Calculated properties

With r2SCANh, we obtain for α-manganese molybdate a Mn spin moment of 4.15 μB.
With r²SCAN, we obtain for SrGe2 (P-3m1) a ΔE_f of -0.58 eV/atom.
With optB88-vdW, we obtain for osmium sesquisilicide (Os₂Si₃) (Pbcn) a lattice constant a of 11.288 Å, a unit-cell parameter b of 9.036 Å and a length of lattice vector c of 5.647 Å. When it is measured, a = 11.094, b = 8.927, c = 5.551 Å (diffraction, on the paper's own axes).
With DFT-LDA, we obtain for BaHo₂ZnO₅ (Pnma) a volume per atom of 12.9 A^3/atom. Experiment gives it a volume of 13.85 Å³/atom (diffraction).
With an optimally tuned hybrid with spin-orbit coupling, we obtain for double perovskite lanthanum magnesium titanate (geometry: r2SCAN) a calculated minimum direct energy gap of 5.43 eV.
With PBE+D3, we obtain for cesium thiocyanate (CsSCN) (Pnma) a calculated E_g of 4.32 eV.
With rVV10, we obtain for cubic Laves phase HfCo₂ a Hf spin moment of 0.00 μB and a Co spin moment of 0.00 μB.
Calculations on europium hexaboride (EuB₆) (Pm-3m) with r2SCAN+D4 yield a bulk modulus K of 160 GPa. Measurements on it find a bulk modulus of 141 GPa.
With AM05, we obtain for strontianite (SrCO3) (Pnma) an isotropic modulus of rigidity of 30.2 GPa, an E_iso of 77.4 GPa, a ν (polycrystalline) of 0.279, a single-crystal elastic constant C11 of 71.5 GPa, a single-crystal elastic constant C12 of 29.6 GPa and a single-crystal elastic constant C13 of 38.8 GPa. In the lab, SrCO3 (Pnma) shows a shear modulus of 32 GPa (strontianite (aragonite type), single crystal, 298 K, from single-crystal stiffnesses, Brillouin spectroscopy).
With BLYP, we obtain for LiMnPO4 (Pnma) a high-frequency dielectric constant of 3.22.
With PBEsol with ACBN0's U's, we obtain for LaVO4 (P21/c) (on the r2SCAN structure) a calculated E_g of 4.28 eV. Measurements on it find an optical gap of 3.4 eV (roughly, from a Tauc plot that assumes an indirect gap, at room temperature, by diffuse reflectance, on a polycrystal).
Calculations on Bi₇O₅F₁₁ (C2) with GGA-PBEsol yield a ΔE_f of -2.06 eV/atom.
With optB88-vdW, we obtain for Ta4AlC3 (P63/mmc) (remark: the same as without the splitting, since it is a metal in optB88-vdW) a highest zone-center phonon frequency with LO-TO splitting of 668 1/cm.
Calculations on NaCrSi2O6 (C2/c) with BLYP yield an isotropic modulus of rigidity of 70.6 GPa, an E_iso of 176 GPa, a ν (polycrystalline) of 0.246, a single-crystal elastic constant C11 of 194 GPa, a single-crystal elastic constant C12 of 80.0 GPa and a single-crystal elastic constant C13 of 51.5 GPa.
With optB88-vdW, we obtain for D03 trimanganese silicide a Mn spin moment of 2.16 μB. In experiments on it, the ordered moment is 1.72 μB (D0_3, for Mn, 4.2 K, C site).
With GGA-PBEsol, we obtain for Li₃NiCoMnO₆ (C2) (remark: the highest polar mode's) a zone-centre transverse optical phonon frequency of 578 1/cm.
Calculations on barium titanium germanate (Ba₂TiGe₂O₈) (Cmm2) with r2SCAN+D3 yield a low-frequency dielectric constant of 19.8.
With B3LYP, we obtain for bismuth telluride iodide (BiTeI) (P3m1) (based on the r²SCAN-rVV10 crystal structure) (remark: it relaxed far from the starting structure) a calculated E_g of 2.06 eV. In experiments on it, the band gap is 0.36 eV (trigonal polar layered, optical spectroscopy).
Calculations on manganese distannide (MnSn₂) (I4/mcm) with revPBE yield a ΔE_f of 0.03 eV/atom. When it is measured, the formation enthalpy is -27.4 kJ/mol (tetragonal, 298 K).
With r2SCAN+D3, we obtain for Cd2SiO4 (Fddd) a calculated minimum direct energy gap of 2.33 eV.
With GGA-PBEsol, we obtain for rhenium tetraboride (ReB₄) (P6₃/mmc) a lattice constant a of 2.915 Å and a length of lattice vector c of 10.783 Å. In experiments on it, a = 2.93, c = 10.815 Å (hexagonal, puckered boron layers linked by B2 dumbbells, 300 K, synchrotron powder XRD).
Calculations on Ba₅Nb₄O₁₅ (P-3m1) with HSE yield a lattice constant a of 5.793 Å and a length of lattice vector c of 11.822 Å. When it is measured, a = 5.79, c = 11.75 Å (Ba5Ta4O15 type).
With G0W0@HSE06, we obtain for inverse spinel magnesium indium sulfide (Imma) (geometry: r2SCAN) a calculated minimum direct energy gap of 2.47 eV.
With HSE, we obtain for β′-Ni₂TiAl a ΔE_f of -0.62 eV/atom.
With PBE0, we obtain for NaOsO3 (Pnma) a ΔE_f of -1.27 eV/atom.
With LC-ωPBE, we obtain for geikielite (magnesium metatitanate) (R-3) (geometry: r2SCAN) a calculated E_g of 10.81 eV. Experiment gives it a band gap of 3.7 eV (298 K).
With r2SCAN+D4, we obtain for MoPt2-type VPt₂ a ΔE_f of -0.62 eV/atom. Experiment gives it a formation enthalpy of -111.6 kJ/mol (direct synthesis calorimetry at 1473 K).
Calculations on spinel mercury chromium sulfide with vdW-DF-cx yield a Cr spin moment of 2.69 μB. In experiments on it, the ordered moment is 2.7 μB (for Cr, give or take 0.1, at 1.5 K, by neutron diffraction, on a powder).
Calculations on bcc tantalum metal with vdW-DF-cx yield a lattice constant a of 3.283 Å. In the lab, it shows a = 3.3 Å (bcc, bulk).
Calculations on scheelite-type calcium tungsten oxide with B3LYP (remark: the highest of several in any direction) yield a Γ-point LO phonon wavenumber of 901 1/cm.
With vdW-DF-cx, we obtain for aluminum tungstate (Al₂W₃O₁₂) (Pbcn) a ΔE_f of -2.45 eV/atom.
Calculations on NdAlGe (I4₁md) with SCAN yield a longitudinal sound speed c_l of 5.14 km/s, a shear sound velocity of 3.08 km/s and a Debye characteristic temperature of 361 K.